Q: What does r2SCAN+rVV10 give for LiCl·H2O [Cmcm]?
A: The volume per atom is 10.8 Å3/atom.
Experimentally, it has a volume of 11.10 Å³/atom (diffraction).